Computed values

## barium copper cobalt arsenide BaCuCoAs₂ in I-4m2, ε_biax = -2% in the (001) plane
MACE-MPA-0 (machine-learned potential) results
strain energy per atom: 3.273 meV atom⁻¹
⟨σ∥⟩ (tension positive): -1.263 GPa

## PbMgSSe in Pmm2
MS2 results
computed direct band gap: 0.506 eV

## Mg₂ZnHgSTe₃ in Pmm2, (001) biaxial strain, ε∥ = +1%, ε⊥ = 0
LDA results
hole effective mass mh* harmonically averaged over directions: 0.555 mₑ

## Zr₂TiSiO₈ in I-4m2, ε_biax = +1% in the (001) plane
rigid-ion Morse (force field) results
strain energy per atom: 3.586 meV atom⁻¹
⟨σ∥⟩ (tension positive): 4.849 GPa

## C11b Cr2Al in I4/mmm
RPBE results
DOS within ~0.2 eV of EF: 0.899 states/eV per atom
average band velocity magnitude at EF: 2.579 10⁵ m/s

## lead zinc selenide PbZnSe₂ in P3m1, at 2 GPa
r2SCAN results
V/N: 28 Å³/atom

## Al4PAs3 in P-43m, -1% uniaxial strain along [001]
PET-OMat-S (machine-learned potential) results
V/N: 23 Å³/atom

## Mo₂S₃Te in P3m1, under uniaxial strain of +1.5% in the [0001] direction, other dimensions fixed
PET-OMat-S+D3(BJ) (machine-learned potential) results
remark: without LO-TO splitting
highest Γ-point phonon frequency: 448 cm^-1

## Nb₄CN₃ in Cmmm, applied [001]–[100] shear of +1.5%
r2SCAN results
average nearest-neighbour interatomic distance: 2.173 Å
minimum distance from N to its nearest neighbors: 2.204 Å
maximum first-shell N–neighbour separation r_max: 2.313 Å

## zirconium tantalum carbide ZrTaC₂ in Pmm2, ε_biax = -1.5% in the (001) plane
PBEsol results
computed Eg: 0.0 eV

## Nb₆SiC₂N₃ in Amm2, -0.8% [001] uniaxial strain
r2SCAN results
unit cell dimension a: 5.988 Å
cell length b: 2.993 Å
c lattice constant: 16.16 Å
D_calc: 7.472 g/cm3
average nearest-neighbour interatomic distance: 2.260 Å
minimum distance from C to its nearest neighbors: 2.214 Å

## aluminum tantalum oxide AlTaO₄ in P-4m2
GW (G0W0 from PBE) results
computed direct band gap: 4.594 eV

## Al-Ag compound AlAg in Pm-3m
PBEsol results
V/N: 16 Å³/atom
expt.: AlAg (R-3m): volume = 17.18 Å³/atom (diffraction)

## Au
LDA results
elastic constant C44: 37.64 GPa
ν (Hill average): 0.438
longitudinal wave velocity of the polycrystalline aggregate: 3.413 km/s
isotropic aggregate VS: 1.133 km/s
elastic Debye temperature θD: 150.3 K
expt.: C44 = 42 GPa (fcc, 298 K), Poisson's ratio = 0.42 (fcc, as drawn), longitudinal speed of sound = 3240 m/s (293 K, hard drawn), transverse speed of sound = 1200 m/s (293 K, hard drawn), Debye temperature = 178 K (fcc, 298 K, calorimetric)

## coloradoite (HgTe)
PET-OMat-S+D3(BJ) (machine-learned potential) results
V/N: 35 Å³/atom
expt.: volume = 33.85 Å³/atom (diffraction)

## Mo₂Se₃Te in P3m1, ε_biax = +0.8% in the (0001) plane
LDA results
computed Eg: 0.5 eV
expt.: Mo2Se3Te (alloy, P63/mmc): optical gap = 1.42 eV (1 layer, photoluminescence peak)

## B₂NSb in P-6m2
LDA results
ΔHf: 1.5 eV per atom

## SiGe in P-6m2, +1.6% biaxial strain in the (0001) plane
PBE results
strain energy per atom: 6.488 meV atom⁻¹
⟨σ∥⟩ (tension positive): 2.854 GPa

## Au-In-Sn compound Au₂In₃Sn in R-3m, R-3m ordered phase, 50% dissimilar pairs
PBEsol results
V/N: 24 Å³/atom

## copper magnesium hafnium sulfide Cu₂MgHfS₄ in P-3m1
PBE+rVV10L results
computed Eg: 0.0 eV

## Cd4GeSiO8 in P3m1
LDA results
electron effective mass: 0.25 mₑ

## sodium cobalt tin oxide Na₂CoSnO₄ in Pc
PBE+U results
unit cell dimension a: 5.563 Å
cell length b: 5.948 Å
c lattice constant: 9.216 Å
conventional unit-cell parameter β: 126.9 °

## A15 V3Si in Pm-3n
LDA results
remark: doubtful
DOS within ~0.2 eV of EF: 1.531 states/eV per atom

## CO₂ in P6₂22
PW91 results
computed direct band gap: 5.992 eV

## cubic CsMnF3 in Pm-3m
PET-OMat-S (machine-learned potential) results
remark: not the ground state
arithmetic mean of the Voigt and Reuss shear moduli: 28.87 GPa
Hill-averaged Young's modulus: 74.18 GPa
elastic constant C11: 91.68 GPa
elastic constant C12: 40.29 GPa
elastic constant C44: 31.20 GPa
ν (Hill average): 0.285

## cadmium lanthanum tantalum nitride Cd₂LaTaN₄ in I-4m2
PBEsol results
unit cell dimension a: 4.530 Å
c lattice constant: 10.90 Å
D_calc: 8.919 g/cm3
average nearest-neighbour interatomic distance: 2.207 Å
minimum distance from La to its nearest neighbors: 2.366 Å
maximum first-shell La–neighbour separation r_max: 2.655 Å

## MgSc2C2 in P-6m2, -1% biaxial strain in the (0001) plane
PBE results
remark: without LO-TO splitting
highest Γ-point phonon frequency: 600 cm^-1

## In6PAs5 in P3m1, +1.2% biaxial strain in the (0001) plane
r2SCAN results
unit cell dimension a: 4.347 Å
c lattice constant: 20.89 Å
D_calc: 5.316 g/cm3
average nearest-neighbour interatomic distance: 2.630 Å
minimum distance from P to its nearest neighbors: 2.565 Å
maximum first-shell P–neighbour separation r_max: 2.625 Å

## cadmium chloride CdCl₂ in R-3m, ε_biax = +1.5% in the (0001) plane
rev-vdW-DF2 results
strain energy per atom: 1.709 meV atom⁻¹
⟨σ∥⟩ (tension positive): 0.938 GPa

## ScBa2Ni3O7 in Pmmm, at 8 GPa
PBE results
net spin moment: 0.1 Bohr magnetons per atom

## zirconium niobium carbide ZrNbC₂ in R-3m
r2SCAN results
DOS within ~0.2 eV of EF: 0.268 states/eV per atom

## niobium tungsten carbide Nb₃W₃C₅ in Cm, +0.8% [100] uniaxial strain
PBE results
maximum first-shell W–neighbour separation r_max: 2.220 Å
avg. transverse strain εT: -0.208 %